## AuCu2Li (space group I-4m2)
optB88-vdW results
volume: 13.6 Å³/atom

## Ba4AsS3 (space group Pm-3m), +1.2% biaxial strain in the (111) plane
DFT-PBEsol results
density of states within about 0.2 eV of the Fermi level: 0.522 states/eV per atom
energy relative to the unstrained cell: 1.729 meV/atom
mean in-plane stress, positive in tension: 0.732 GPa

## TiAg2Al (space group Fm-3m), on the lattice of TiCu2Al
HISS results
elastic constant C44: 154.2 GPa
Poisson's ratio (Hill average): 0.396

## YGe (space group P63/mmc), started as NiAs type
DFT (LDA) results
density of states within about 0.2 eV of the Fermi level: 0.846 states/eV per atom
mean Fermi velocity: 4.051 10⁵ m/s
energy relative to the Cmcm structure: 394.8 meV/atom

## Sr2Pt3Sb4 (space group P-4m2)
DFT-PBEsol results
formation energy: -0.68 eV/atom

## W4Ta3Hf (space group P4/mmm)
PET-OMat-S (machine-learned potential) results
formation energy: -0.02 eV/atom

## TiPt (space group R-3m)
LDA (VWN) results
density of states within about 0.4 eV of the Fermi level: 1.247 states/eV per atom

## C6H2F4O2 (space group P21/c), +3% biaxial strain in the (010) plane, other dimensions held
r2SCAN+D3(BJ) results
mean distance to the nearest neighbour: 1.239 Å
shortest distance from F to its first shell of neighbours: 1.338 Å
longest distance from F to its first shell of neighbours: 1.341 Å

## AlMo5 (space group Cmmm)
SevenNet-l3i5 (machine-learned potential) results
lowest optical phonon at the zone centre (negative if imaginary): 91.40 cm⁻¹

## PtBaN (space group P42/mmc)
DFT (LDA) results
bulk modulus: 116 GPa

## Sn2Al4IrCe (space group P4/mmm)
DFT-r2SCAN results
volume: 21.2 Å³/atom

## Co3Fe3Mn (space group Fmm2)
DFT-PBEsol results
density of states within about 0.2 eV of the Fermi level: 1.190 states/eV per atom
spin polarisation near the Fermi level: -19.39 %
shear modulus (Hill average): 93.68 GPa
Young's modulus (Hill average): 245.4 GPa
largest spin moment on one atom: 2.584 μB
Poisson's ratio (Hill average): 0.310

## LiSbS (space group P21/m)
DFT (LDA) results
shear modulus (Hill average): 21.57 GPa
Young's modulus (Hill average): 53.78 GPa
Poisson's ratio (Hill average): 0.247
longitudinal speed of sound in a polycrystal: 3.995 km/s
transverse speed of sound in a polycrystal: 2.316 km/s
elastic Debye temperature: 272.6 K

## Ag2GeSiTe4 (space group Fmm2), -2% uniaxial strain along [001]
mBEEF results
theoretical smallest direct gap: 0.223 eV

## NiCu6 (space group C2/m), +0.75% uniaxial strain along [010]
DFT-HSE06 results
density of states within about 0.2 eV of the Fermi level: 0.270 states/eV per atom
energy relative to the unstrained cell: 0.135 meV/atom
uniaxial stress, positive in tension: 0.655 GPa

## NiSe5SF2 (space group P1)
rev-vdW-DF2 results
remark: doubtful: two programs disagree under rev-vdW-DF2
electron effective mass: 0.96 m_e

## A15 AuV3, +0.5% uniaxial strain along [001]
DFT-r2SCAN results
volume: 14.3 Å³/atom
lab value: unstrained AuV3 (Pm-3m): volume 15.57 Å³/atom (diffraction)

## C2N2S (space group Pbca), +3% biaxial strain in the (100) plane, other dimensions held
GW (G0W0 from PBE) results
theoretical band gap: 7.00 eV

## SnGe2SeTe2 (space group Cm)
DFT-r2SCAN results
formation energy: -0.15 eV/atom

## Co6TiTa (space group Pmm2), -1% biaxial strain in the (001) plane
DFT-PBEsol results
longest distance from Ti to its first shell of neighbours: 2.641 Å
strain normal to the (001) plane: 1.013 %

## AgHF2 (space group P63/mmc), +1.6% biaxial strain in the (0001) plane
DFT-r2SCAN results
volume: 14.1 Å³/atom

## ULi6O6 (space group R-3m), +3% uniaxial strain along [1-100]
DFT-r2SCAN results
mean transverse strain: -0.855 %

## Bi2GeN2O2 (space group P-3m1)
SCAN results
volume: 17.3 Å³/atom

## PbSnLa4O10 (space group P2/m), +1.5% uniaxial strain along [010]
DFT-r2SCAN results
electron effective mass: 0.46 m_e

## C6H6INO (space group P21), at 1 GPa
rVV10 results
volume: 10.6 Å³/atom

## Ga4CuIrBa2 (space group Amm2)
DFT-r2SCAN results
volume: 23.1 Å³/atom

## ordered Hf0.5Zr0.5Sb0.5P0.5 (space group P-6m2)
DFT-HSE06 results
bulk modulus: 128 GPa

## GaFe2 (space group P-3m1)
LDA+SOC results
magnetic moment: 1.45 μB/atom

## AlOsRuZr (space group F-43m)
DFT-PBEsol results
remark: without LO-TO splitting
highest zone-center phonon: 295 cm-1

## Ru2Mo (space group C2/m), +2% uniaxial strain along [100]
DFT-r2SCAN results
density of states within about 0.2 eV of the Fermi level: 0.797 states/eV per atom
energy relative to the unstrained cell: 6.899 meV/atom
uniaxial stress, positive in tension: 7.657 GPa

## Cu6SiO8 (space group F-43m)
DFT-HSE06 results
largest spin moment on one atom: 0.674 μB

## C4H3BrN2 (space group P21/c), at 2 GPa
HSE06+D3(BJ) results
theoretical band gap: 4.37 eV